Ba(ClO4)2·3H2O (P63/m): theory against experiment

### Formation energy
| source | value | notes |
|---|---|---|
| DFT (r2SCAN) | -0.882 eV/atom | calculated |
| measured | -1696 kJ/mol for Ba(ClO4)2(H2O)3, or -0.8789 eV/atom | formation enthalpy, 298 K |
| measured | -405.4 kcal/mol for Ba(ClO4)2(H2O)3, or -0.879 eV/atom | formation enthalpy, 298 K |
| measured | -404.3 kcal/mol for Ba(ClO4)2(H2O)3, or -0.8766 eV/atom | formation enthalpy, 298 K |

### Density
| source | value | notes |
|---|---|---|
| DFT (r2SCAN) | 2.94 g/cm³ | calculated |
| measured | 2.87 g/cm³ | - |

### Volume
| source | value | notes |
|---|---|---|
| DFT (r2SCAN) | 11 Å³/atom | calculated |
| measured | 11.07 Å³/atom | diffraction |